Formula & Space group & Case & Functional & Remark & Result & observed \\
\hline
BaSi & Cmcm & (100) surface, 7.4 Å film & optB88-vdW & doubtful: it includes the strain energy of another functional's geometry & surface energy 1.08 J/m^2 & - \\
ZrHfN2 & P4/mmm & - & DFT-PBEsol & - & enthalpy of formation -1.97 eV atom⁻¹ & - \\
ordered AlSe$_{0.875}$S$_{0.125}$ & Pm & I on the Se site (I$_\text{Se}$) (site 5 of 7), 1 in 14 & MACE-MPA-0+D3(BJ) (machine-learned potential) & - & energy of substitution 0.60 eV & - \\
ordered PbS$_{0.8}$Se$_{0.2}$ & R$\bar{3}$m & (11$\bar{2}$0) surface, 8.4 Å film & DFT-PBEsol & - & electron affinity 3.43 eV & - \\
AlGa$_2$InO$_6$ & R3 & Sn on the In site (Sn$_\text{In}$), 1 in 4 & PBE+D3(BJ) & - & calculated largest spacing between adjacent energy levels near the Fermi level 2.344 eV; calculated HOMO-LUMO gap 0.000 eV & - \\
Bi$_2$MnTe$_4$ & R$\bar{3}$m & 2D form, 1 layer & PBE+D3(BJ) & - & electron affinity 4.07 eV & - \\
MoZrLi$_2$O$_6$ & R$\bar{3}$ & - & DFT (LDA) & - & bulk modulus B 145 GPa & - \\
HgCdSeTe & P3m1 & (11$\bar{2}$0) surface, 8.8 Å film & DFT-r2SCAN & doubtful: it includes the strain energy of another functional's geometry & surface energy 0.16 J/m^2 & - \\
Al$_3$P$_2$As & C222 & neutral Al self-interstitial (Al$_\text{i}$), 24-atom cell, from the pure elements & PBE+D3 & doubtful: it includes the strain energy of another functional's geometry & E$_f$ 3.51 eV & - \\
NiPdGe & P4/nmm & (100) surface, 7.3 Å film & DFT-PBE & - & electron work function 4.58 eV & - \\
CaLiN & Pnma & (010) surface, 7.3 Å film & DFT-r2SCAN & - & ionization potential 3.08 eV & - \\
ordered Zr$_{0.5}$Ti$_{0.5}$O$_2$ & Pmn2$_1$ & (100) surface, 5.9 Å film & PBE+U & - & calculated E$_g$ (direct) 4.119 eV & bulk Zr0.5Ti0.5O2 (alloy, Pbcn): band gap = 3.65 eV (diffuse reflectance at room temperature) \\
AlTiC$_2$ & R$\bar{3}$m & (10$\bar{1}$0) surface, 3.6 Å film & DFT (LDA) & doubtful: it includes the strain energy of another functional's geometry & surface energy 1.89 J/m^2 & - \\
Zn$_3$Cd$_2$MgO$_6$ & Cm & - & DFT-PBE & - & avg. distance from Zn to its 4 NNs 2.017 Å & - \\
ordered Hf$_{0.5}$Ti$_{0.5}$Se$_2$ & - & Cl on the Se site (Cl$_\text{Se}$) (next to 2 Hf and 1 Ti) in a sheet, 12.5% Cl & MS2 & doubtful & DOS within ~0.4 eV of E$_F$ 0.345 states/eV per atom & - \\
ordered Ta$_{0.5}$Nb$_{0.5}$As$_2$ & Cm & (010) surface, 8.4 Å film & DFT-PBEsol & - & electron work function 4.59 eV & - \\
NiCo$_3$Si$_8$ & Cmmm & neutral O interstitial (O$_\text{i}$), 24-atom cell, from the pure elements & AM05 & doubtful: it includes the strain energy of another functional's geometry & E$_f$ -0.50 eV & - \\
TiSeTe & R3m & 2D form, 5 layers & PBE+D3(BJ) & - & DOS within ~0.2 eV of E$_F$ 0.505 states/eV per atom & - \\
Pb$_2$MoZrHf$_2$ & Immm & (001) surface, 22.7 Å film & DFT-PBEsol & - & mean nearest-neighbour (NN) spacing 2.916 Å; slab thickness between the outermost nuclei 20.23 Å; smallest interatomic separation 2.809 Å & - \\
MgZn2-type Re$_2$Zr & - & neutral Re vacancy defect (Vac$_\text{Re}$) (site 1 of 2), 36-atom cell & DFT-PBEsol & doubtful: the average over energy may be far from the value at the Fermi level itself, and can even change the other way & DOS within ~0.4 eV of E$_F$ 0.892 states/eV per atom & - \\
ordered Sn$_{0.25}$Si$_{0.25}$Ge$_{0.5}$ & R3m & C on the Ge site (C$_\text{Ge}$) (next to 1 Si and 3 Sn), 25% C & LAK & - & DOS within ~0.4 eV of E$_F$ 0.076 states/eV per atom & - \\
Ti2N & Fddd & - & MACE-MPA-0 (machine-learned potential) & - & average volume per atom 12.9 Å³/atom & Ti2N (I41/amd): volume = 12.58 Å³/atom (diffraction) \\
In2ScAlN4 & Cm & (010) surface, 5.2 Å film & HSEsol & - & calculated E$_g$ (direct) 1.701 eV & - \\
ordered Ge$_{0.25}$Si$_{0.75}$ & R$\bar{3}$ & - & GFN1-xTB (tight binding) & - & average volume per atom 20.8 Å³/atom & - \\
HfWN2 & P-6 & - & MACE-MPA-0 (machine-learned potential) & - & enthalpy of formation -0.84 eV atom⁻¹ & - \\
AlGaPAs & Pmm2 & neutral As self-interstitial (As$_\text{i}$), 32-atom cell, from the pure elements & SevenNet-l3i5 (machine-learned potential) & - & E$_f$ 2.65 eV & - \\
ordered LiCl$_{0.5}$Br$_{0.5}$ & R$\bar{3}$m & neutral antisite Cl on the Br sublattice (Cl$_\text{Br}$), 28-atom cell, from the pure elements & PET-OMat-S (machine-learned potential) & - & E$_f$ -0.62 eV & - \\
α-WB & - & (110) surface, 4.4 Å film & DFT-PBEsol & - & surface energy 2.79 J/m^2 & - \\
krutaite (CuSe$_2$) & - & (001) surface, 6.0 Å film & DFT-PBE & - & electron work function 5.25 eV & - \\
BiNbTa$_2$Na$_4$O$_{12}$ & I4/mmm & - & DFT-PBEsol & doubtful & directional harmonic mean hole mass ⟨1/m$_h$*⟩⁻¹ 1.746 mₑ & - \\
pyrite-type PdSe$_2$ & - & Au on the Pd site (Au$_\text{Pd}$), 1 in 8 & vdW-DF-cx & - & DOS within ~0.4 eV of E$_F$ 0.563 states/eV per atom & - \\
Ag & R-3m & (0001) surface, 4.7 Å film & PBE+D3 & doubtful & DOS within ~0.2 eV of E$_F$ 0.298 states/eV per atom & - \\